DFT (r2SCAN) run on paralstonite BaCa(CO3)2 finished: volume = 13.3 Å³ per atom [measured: volume 13.41 Å³/atom (diffraction)]
r2SCAN+U run on CrSnGeO6 (P42nm) finished: volume = 10.3 Å³ per atom
DFT (r2SCAN) run on trigonal LaPdSbO6 (P312) finished: volume = 13.8 Å³ per atom
r2SCAN+rVV10 run on Cs2Hg3Sn2S8 (P-1) finished: volume = 29.0 Å³ per atom
DFT (r2SCAN) run on rhombohedral K2Pb(SO4)2 (R-3m) finished: volume = 14.0 Å³ per atom [measured: volume 14.00 Å³/atom (diffraction)]
DFT (r2SCAN) run on orthorhombic CsNbB2O6 (Pmn21) finished: volume = 14.8 Å³ per atom [measured: volume 14.58 Å³/atom (diffraction)]
DFT (r2SCAN) run on CaBi2Ta2O9 (Cmc21) finished: volume = 13.4 Å³ per atom [measured: volume 13.21 Å³/atom (diffraction)]
r2SCAN+U run on Ag6NiF12 (R-3) finished: volume = 14.1 Å³ per atom
DFT (r2SCAN) run on AgNbS3 (Cmcm) finished: volume = 18.7 Å³ per atom
DFT (r2SCAN) run on trigonal Ba2MgH6 (P-3m1) finished: volume = 14.1 Å³ per atom
DFT (r2SCAN) run on monoclinic Sr2Sb2O2S3 (C2/m) finished: volume = 22.0 Å³ per atom
DFT (r2SCAN) run on ReO3-type ScF3 finished: volume = 16.4 Å³ per atom [measured: volume 16.15 Å³/atom (300 K, diffraction)]